Computed values

HSE06 run on stannite Cu2ZnGeS4 (I-42m), Ag at the Cu position, 1 in every 8 substituted finished: calculated maximum gap around the Fermi energy = 1.668 eV, calculated occupied-unoccupied gap = 1.668 eV [experimental value: undoped Cu2ZnGeS4 (stannite, I-42m): band gap = 2.25 eV (300 K, direct)]
HSE06 run on K7TaAs4 (Pmn21), neutral As vacancy (6-fold site), 24-atom cell finished: calculated maximum gap around the Fermi energy = 0.452 eV, calculated occupied-unoccupied gap = 0.400 eV, total magnetic moment per cell = 1 μB, largest local spin magnetic moment μ_spin = 0.227 μB [experimental value: undoped K7TaAs4 (Pmn21): band gap = 1.8 eV]
LDA run on Rb3KZnP2 (R3m) finished: calculated maximum gap around the Fermi energy = 0.835 eV, calculated occupied-unoccupied gap = 0.835 eV
PBEsol0 run on monoclinic CsH2SI (P21/m) finished: calculated maximum gap around the Fermi energy = 5.400 eV, calculated occupied-unoccupied gap = 5.400 eV
HSE06 run on orthorhombic Y2SSe2 (Cmcm), Cl at the S position, 1 in every 6 substituted finished: calculated maximum gap around the Fermi energy = 1.168 eV, calculated occupied-unoccupied gap = 0.000 eV
PBEsol run on tetragonal Y2WO6 (P42/mnm), Mo at the W position, 1 in every 4 substituted finished: calculated maximum gap around the Fermi energy = 2.256 eV, calculated occupied-unoccupied gap = 2.256 eV
r2SCAN0 run on trigonal Zr2Sn2PtS10 (P3m1) finished: calculated maximum gap around the Fermi energy = 2.204 eV, calculated occupied-unoccupied gap = 2.204 eV
r2SCAN run on orthorhombic Hg3Zn2SeTe4 (Imm2), neutral vacancy on the Hg sublattice (site 3 of 3), 30-atom host supercell finished: calculated maximum gap around the Fermi energy = 0.425 eV, calculated occupied-unoccupied gap = 0.000 eV